Computed values

formula & symmetry & system & theory & remark & result & observed \\
\hline
orthorhombic Cu$_2$GaAl$_3$ & No. 47 & - & PET-OMat-S (machine-learned potential) & - & volume per atom 16.4 Å3/atom & - \\
tetragonal RuAl$_2$ & No. 139 & -1% uniaxial strain along [100] & GGA-PBE & without LO-TO splitting & maximum zone-center phonon frequency (no LO-TO splitting) 439 cm^-1 & - \\
rhombohedral Mg$_2$PCl & No. 160 & - & GGA-PBEsol & - & calculated E$_g$^dir 0.167 eV & - \\
orthorhombic MnPtPdNi & No. 47 & - & TPSS & - & electronic density of states near the Fermi level (within about 0.2 eV) 0.793 states/eV per atom; average Fermi velocity 3.659 10⁵ m/s; spin polarisation near the Fermi level -1.44 %; highest spin moment of any atom 3.614 Bohr magnetons & - \\
hcp Ni & P63/mmc & - & GGA-PBEsol & - & volume per atom 10.4 Å3/atom & Ni (Fm-3m): volume 10.94 Å³/atom (293 K, diffraction) \\
orthorhombic LaMn$_4$Cu & No. 38 & - & GGA-PBE & - & calculated gap between occupied and unoccupied bands at the sampled k-points (may overestimate the band gap, reported as 0 below 0.1 eV) 0.00 eV & - \\
AuTe2I & Pmma & +2.4% isotropic strain within the (001) plane & GGA-PBEsol & - & calculated band gap E$_g$ 0.00 eV & - \\
SnCO4 & P321 & - & HSE06@PBE & - & calculated E$_g$^dir 2.663 eV & - \\
GeSb$_2$Se$_4$ & - & freestanding sheet, +0.75% biaxial strain in its plane & rev-vdW-DF2 & - & strain energy 0.796 meV per atom; average in-plane stress (tensile positive) 0.830 N/m & - \\
trigonal tantalum carbide & No. 156 & - & rVV10 & - & E$_f$ 0.56 eV per atom & TaC (Fm-3m): formation enthalpy -35 kcal/mol (298 K) \\
monoclinic PdNi$_3$Ge$_4$ & No. 6 & - & GGA-PBEsol & - & E$_f$ -0.40 eV per atom & - \\
B20 cobalt monosilicide & - & +4.5% shear strain between [001] and [110] & GGA-PBE & without LO-TO splitting & maximum zone-center phonon frequency (no LO-TO splitting) 437 cm^-1 & unstrained CoSi (P213): highest zone-centre phonon 420 cm⁻¹ (single crystal, infrared reflectivity) \\